{"compound": "Al3GaP2As2", "space_group": "Amm2", "system": "+0.8% uniaxial strain along [100]", "method": "PET-OMAD-S (machine-learned potential)", "volume [A^3/atom]": 22}
{"compound": "LaCdZnAl2", "space_group": "I-4m2", "method": "BLYP", "volume [A^3/atom]": 23}
{"compound": "GaIn2NSb2", "space_group": "P3m1", "system": "+3% biaxial strain parallel to (11-20)", "method": "DFT-LDA", "volume [A^3/atom]": 26}
{"compound": "NiCo3", "space_group": "Pm-3m", "method": "DFT-LDA", "volume [A^3/atom]": 10}
{"compound": "rhombohedral boron nitride", "system": "uniaxially strained by -1.5% along [11-20]", "lab value": "unstrained BN (F-43m): volume = 5.91 Å³/atom (diffraction)", "method": "rev-vdW-DF2", "volume [A^3/atom]": 9}
{"compound": "SbGa3Se4Te2", "space_group": "Cm", "method": "HSE06 hybrid DFT", "volume [A^3/atom]": 30}
{"compound": "Fe3Ni3Zn2C2", "space_group": "Fmmm", "method": "PET-OMat-S (machine-learned potential)", "volume [A^3/atom]": 11}
{"compound": "lithium oxide (Li2O)", "space_group": "P4_2/mnm", "system": "-1.2% biaxial strain parallel to (110)", "lab value": "unstrained Li2O (Fm-3m): volume = 8.26 Å³/atom (diffraction)", "method": "r2SCAN meta-GGA", "volume [A^3/atom]": 9}
{"compound": "In3BN4", "space_group": "P-43m", "system": "at 3 GPa", "method": "DFT-LDA", "volume [A^3/atom]": 12}
{"compound": "Au4RhMg2", "space_group": "I4/mmm", "method": "HSE06 hybrid DFT", "volume [A^3/atom]": 18}
{"compound": "GaCdCuS3", "space_group": "Cm", "system": "+1.5% biaxial strain parallel to (001)", "method": "GGA-PBEsol", "volume [A^3/atom]": 20}
{"compound": "Sn2InCu4Au", "space_group": "Pmm2", "method": "GGA-PBEsol", "volume [A^3/atom]": 18}
{"compound": "SnInCu2Ag2", "space_group": "I4mm", "method": "MACE-MPA-0 (machine-learned potential)", "volume [A^3/atom]": 19}
{"compound": "AlGa3InAs2Sb3", "space_group": "Cm", "system": "at 4.5 GPa", "method": "PET-MAD-S 1.6 (machine-learned potential)", "volume [A^3/atom]": 26}
{"compound": "L12 Pt3Zr", "space_group": "Pm-3m", "lab value": "volume = 15.88 Å³/atom (diffraction)", "method": "vdW-DF2", "volume [A^3/atom]": 18}
{"compound": "TiVMo2N2", "space_group": "Imm2", "method": "GGA-PBEsol", "volume [A^3/atom]": 11}
{"compound": "AuV8", "space_group": "I4/mmm", "method": "GGA-PBEsol", "volume [A^3/atom]": 13}
{"compound": "Pb4SnSe2Te3", "space_group": "R3m", "system": "-3% biaxial strain in the (0001) plane", "method": "HSE06 hybrid DFT", "volume [A^3/atom]": 31}
{"compound": "CdHg3Te4", "space_group": "P-43m", "method": "GGA-PBEsol", "volume [A^3/atom]": 34}
{"compound": "InGa4N2As3", "space_group": "R3m", "system": "at 6 GPa", "method": "PET-OMAD-S (machine-learned potential)", "volume [A^3/atom]": 18}
{"compound": "TiCoAgCu", "space_group": "P4mm", "method": "OFR2", "volume [A^3/atom]": 14}
{"compound": "Hg2CdMgTe4", "space_group": "P-42m", "method": "MACE-MPA-0 (machine-learned potential)", "volume [A^3/atom]": 36}
{"compound": "SnTiCaO5", "space_group": "C2/c", "method": "MACE-MPA-0 (machine-learned potential)", "remark": "doubtful: it relaxed to a cell whose proportions differ from the given one's by over 8%", "volume [A^3/atom]": 15}
{"compound": "Ge3Si", "space_group": "Pmma", "system": "+1.5% biaxial strain parallel to (010)", "method": "rVV10", "volume [A^3/atom]": 24}